With GGA-PBEsol, we obtain for WRuCo$_2$ (space group I$\bar{4}$m2) a net magnetic moment μ of 0.35 μB/atom.

With optB88-vdW, we obtain for WOF$_3$ (space group Cmcm) (+1.6% (100) biaxial strain) an average volume per atom of 13.0 Å³/atom.

With GGA-PBEsol, we obtain for Li$_2$Mg$_2$TlGaO$_6$ (space group C2) (+1.5% (001) biaxial strain) a static dielectric constant κ of 22.8.

Calculations on Ba$_2$Sr$_2$Ca$_4$Si$_3$Ge (space group I4mm) with HSE yield a theoretical bandgap of 0.73 eV.

With DFT-LDA, we obtain for CuAsS (space group P$\bar{3}$m1) (-2.4% (10$\bar{1}$0) biaxial strain) a minimum optical phonon frequency ω$_{min}$ at the Γ point (imaginary modes negative) of 48.23 cm⁻¹.

Calculations on SrNbO$_3$ (space group R$\bar{3}$c) with GGA-PBEsol yield an average volume per atom of 12.9 Å³/atom. In the lab, SrNbO3 (Pnma) shows a volume of 13.07 Å³/atom (diffraction).

Calculations on CN (space group Pnnm) (+1% (010) biaxial strain) with GGA-PBEsol yield a ΔE vs. the undeformed cell of 3.676 meV per atom and an average in-plane stress (tensile positive) of 9.941 GPa.

Calculations on Ti$_6$O (space group P$\bar{3}$1m) (+2% (11$\bar{2}$0) biaxial strain) with BEEF-vdW yield an average volume per atom of 15.7 Å³/atom. As measured, unstrained Ti6O (P-31m) has a volume of 15.43 Å³/atom (diffraction).

With r²SCAN, we obtain for HfTiSi$_2$O$_8$ (space group C222) (uniaxial [010] strain of -2.25%) a ΔE vs. the undeformed cell of 3.809 meV per atom and a σ (uniaxial, tension positive) of -5.068 GPa.

Calculations on PtRh$_2$Zn (space group Cmmm) with vdW-DF2 yield an E$_{form}$ of -0.23 eV/atom.

With PBEsol+DMFT, we obtain for NbTa$_2$Ge$_2$Si$_4$ (space group C222) a long-time d-shell moment in the paramagnet (maximum over sites) of 0.104 μ_B, a maximum instantaneous local moment of a d shell of 1.714 μ_B and a QP mass enhancement of 1.024.

Calculations on ZrMoZn$_4$ (space group F$\bar{4}$3m) (+1% (111) biaxial strain) with PET-OMat-S (machine-learned potential) yield a minimum optical phonon frequency ω$_{min}$ at the Γ point (imaginary modes negative) of 77.90 cm⁻¹.

Calculations on Pd3Zn (space group I4/mmm) with HSE12s yield an average DOS within approximately ±0.2 eV of the Fermi level of 0.350 states/eV per atom and a ⟨v$_F$⟩ of 4.250 10⁵ m/s.

Calculations on PtZrSe$_3$Te (space group P3m1) with rVV10 (remark: without LO-TO splitting) yield a highest Γ-point phonon frequency of 232 cm⁻¹.

With GGA-PBEsol, we obtain for Mg$_2$LaNbO$_6$ (space group I4/m) a minimum optical phonon frequency ω$_{min}$ at the Γ point (imaginary modes negative) of -289.7 cm⁻¹.

Calculations on Ag2SrI4 (space group C2/m) with DFT-LDA yield an E$_{form}$ of -1.08 eV/atom.